Simulation summary

trigonal GaSnIO₆ (P312, #149) was studied in BLYP, where its volume equals 14.5 Å³ per atom.
monoclinic YAgO₂ (P2/m, #10) was studied in MACE-MPA-0 (machine-learned potential), where its volume equals 16.2 Å³ per atom.
Ta₂AlC MAX phase (P6₃/mmc, #194) (-1% isotropic strain within the (11-20) plane) was studied in DFT (PBEsol), where its volume equals 13.9 Å³ per atom.
Within SevenNet-l3i5 (machine-learned potential), orthorhombic LaAuSe₂ (Pnnm, #58) is found to have a volume of 29.6 Å³ per atom.
Within r2SCAN meta-GGA, trigonal LaAuZnAs₂ (P3m1, #156) is found to have a volume of 22.8 Å³ per atom.
tetragonal Ba₃Lu₂S₆ (I4/mmm, #139) was studied in r2SCAN-L, where its volume equals 29.1 Å³ per atom.
MgZnIn2F6 (Fm-3m) was studied in r2SCAN meta-GGA, where its volume equals 13.7 Å³ per atom.
Within r2SCAN+D3(BJ)-ATM, K2YO6I (Fm-3m) is found to have a volume of 13.8 Å³ per atom.
Within AM05, trigonal Hf₂N₂Se (P-3m1, #164) is found to have a volume of 14.6 Å³ per atom.
cubic TiRhAs (F-43m, #216) was studied in OFR2, where its volume equals 16.6 Å³ per atom. In experiments on TiRhAs (Pnma), the volume is 14.88 Å³/atom (diffraction).
monoclinic ordered Sn₀.₂₅Si₀.₇₅ (Cm, #8) was studied in GFN1-xTB (tight binding), where its volume equals 24.1 Å³ per atom.
Lu2TaNbSe8 (P2) was studied in BEEF-vdW, where its volume equals 25.2 Å³ per atom.